Q: What does DFT (r2SCAN) give for HfZrCN (space group I-4m2)?
A: The V/N is 12 A^3/atom.

Task: estimate the DFT (r2SCAN) result for IrNi₅PtAg (space group I2₁2₁2₁) (remark: doubtful).
Answer: V/N 13 A^3/atom

Task: estimate the hybrid DFT (HSE06) result for ordered CaSi₀.₅Ge₀.₅O₃ (space group Fm3̄m).
Answer: V/N 10 A^3/atom

Task: estimate the DFT (r2SCAN) result for HfSnS₂ (space group R3̄m).
Answer: V/N 24 A^3/atom

Task: estimate the SevenNet-l3i5 (machine-learned potential) result for K₂MgSnTe₄ (space group I4̄2m).
Answer: V/N 36 A^3/atom

Task: estimate the rev-vdW-DF2 result for PbTe₂ (space group Pnnm).
Answer: V/N 40 A^3/atom

Q: What does hybrid DFT (HSE06) give for Mg2AgF5 (space group Cmcm)?
A: The V/N is 13 A^3/atom.

Task: estimate the DFT (PBEsol) result for Ta4Mo2ZnGa3 (space group Amm2).
Answer: V/N 16 A^3/atom

Q: What does DFT (r2SCAN) give for Cs₂AgCl (space group Cmcm)?
A: The V/N is 45 A^3/atom.

Task: estimate the MACE-MPA-0 (machine-learned potential) result for Mo2SiGe3 (space group Cm).
Answer: V/N 15 A^3/atom

Q: What does DFT (r2SCAN) give for tolovkite (IrSbS) (space group P213)?
A: The V/N is 19 A^3/atom.
In the lab, IrSbS (Pca21) shows a volume of 18.23 Å³/atom (diffraction).

Task: estimate the PBEsol+D3 result for ordered Mg₀.₇₅Hg₀.₂₅Te₀.₅Se₀.₅ (space group Cmm2).
Answer: V/N 29 A^3/atom

Q: What does DFT (PBEsol) give for NaCl-type neptunium monosulfide?
A: The V/N is 20 A^3/atom.

Task: estimate the r2SCAN+D3(BJ) result for In2CAt2 (space group P-3m1).
Answer: V/N 26 A^3/atom

Q: What does DFT (PBEsol) give for ordered Cd₀.₇₅Hg₀.₂₅Se₀.₅S₀.₅ (space group Amm2)?
A: The V/N is 27 A^3/atom.

Task: estimate the PET-OMAD-S (machine-learned potential) result for ordered AlGaSe₀.₂₅S₀.₂₅Te₂.₅ (space group P1).
Answer: V/N 29 A^3/atom

Q: What does PET-OMAD-S (machine-learned potential) give for ordered SrSnSe₁.₅S₀.₅ (space group Cm)?
A: The V/N is 28 A^3/atom.

Q: What does DFT (PBEsol) give for Co₇Ni (space group Fm3̄m)?
A: The V/N is 10 A^3/atom.

Task: estimate the DFT (PBEsol) result for Cd₅HgS₅Se (space group Pm).
Answer: V/N 25 A^3/atom

Q: What does DFT (r2SCAN) give for Ru₂PtNiAl₄ (space group P4mm)?
A: The V/N is 13 A^3/atom.

Q: What does DFT (PBEsol) give for MgGaAlSe₂TeS (space group P1)?
A: The V/N is 26 A^3/atom.

Q: What does hybrid DFT (HSE06) give for ordered Mg₀.₅Zn₀.₅S (space group I4̄2d)?
A: The V/N is 21 A^3/atom.

Task: estimate the DFT (r2SCAN) result for Nb₇Mo (space group I4/mmm).
Answer: V/N 18 A^3/atom

Task: estimate the DFT (PBEsol) result for Ba₂SnSb₂ (space group C2/m).
Answer: V/N 35 A^3/atom